Simulation summary

Mg4N (space group Pm-3m) by PBEsol => D(E) averaged from about 0.2 eV below to about 0.2 eV above EF 0.370 states/eV per atom, VRH shear modulus G 41.37 GPa, isotropic Young's modulus in the Voigt–Reuss–Hill (VRH) scheme 102.4 GPa, stiffness matrix element C11 101.4 GPa, stiffness matrix element C12 46.78 GPa, stiffness matrix element C44 54.66 GPa
cristobalite-type boron phosphate by PBE => electron effective mass 0.58 mₑ
SnZnS2 (space group P-6m2) by rVV10 => volume 28.0 Å3/atom
AgZrS2 (space group R3m) by SevenNet-l3i5 (machine-learned potential) => volume 19.6 Å3/atom
ThCr2Si2-type LaCo2P2, AFM, alternating (100) planes by r2SCAN => D(E) averaged from about 0.4 eV below to about 0.4 eV above EF 0.737 states/eV per atom, largest local magnetic moment (spin contribution) 0.000 μ_B [measured: LaCo2P2 (tetragonal, I4/mmm): ordered moment = 0.4 μB (for Co)]
Ti2NbN3 (space group P-3m1) by PBE => lattice constant a 3.035 Å, lattice parameter c 7.522 Å, ρ_calc 6.385 g/cm3, average distance from each atom to its closest neighbor 2.137 Å, minimum first-shell coordination distance d_min of N 2.119 Å, longest center-to-vertex distance in the N coordination polyhedron 2.207 Å
sinoite (disilicon dinitride oxide) by GLLB-SC => theoretical Eg 7.88 eV
GaAlP2 (space group P-4m2), (001) biaxial strain, ε = +1% by revPBE (remark: doubtful) => electron effective mass 0.29 mₑ
silicon carbide (space group P-6m2) by PET-OMat-S (machine-learned potential) => volume 9.1 Å3/atom [measured: SiC (R3m): volume = 10.33 Å³/atom (diffraction)]
Ba2Mn2CoF10 (space group C2/m) by PBE+U => magnetic moment 0.00 μB/atom
TiCo6Pb3Si3 (space group P3m1) by PBE => heat of formation 0.08 eV atom⁻¹
BiSbI (space group Cm) by PBE+D3(BJ) => mean first-shell distance at the I site 2.967 Å